First-principles data

compound; symmetry; functional; RPA cohesive energy [eV atom⁻¹]; formation energy E_f at the RPA level [eV atom⁻¹]; experiment
HfOS; P213; the RPA on formation and cohesion (on r²SCAN's orbitals); 6.62; -2.77; -
natroxalate (sodium oxalate); -; the RPA on formation and cohesion (on r²SCAN's orbitals); 4.93; -1.68; formation enthalpy = -1323 kJ/mol (powder, 298.15 K, solution calorimetry)